MgAs2 (I4_122) by HSE06 with spin-orbit coupling where it matters, at 300 K → density of states effective mass of holes calculated with the HSE06 hybrid functional 0.42 mₑ
Ba15Sc16Ir4O45 (C2/m) by HSEsol → magnetic moment 0.00 μB per atom
NiAs-type MnSb (P63/mmc) by r²SCAN → maximum magnetic moment on an individual atom 3.88 μ_B, magnetisation μ_0M 1.00 T, magnitude of the spin polarization at the Fermi level 4 %, min(E_non-FM) − E_FM 80 meV per magnetic atom [experimental value: ordered moment = 3.3 μB (powder, for Mn, 293 K, form factor extrapolated to H = 0, neutron diffraction), saturation magnetisation = 0.89 T (293 K)]
LiBaAl3N4 (Cm) by an estimate of Ce³⁺'s light (PBEsol ΔSCF and a learned potential's force constants, scaled to measurement) → estimated Ce³⁺ 5d→4f emission energy 2.21 eV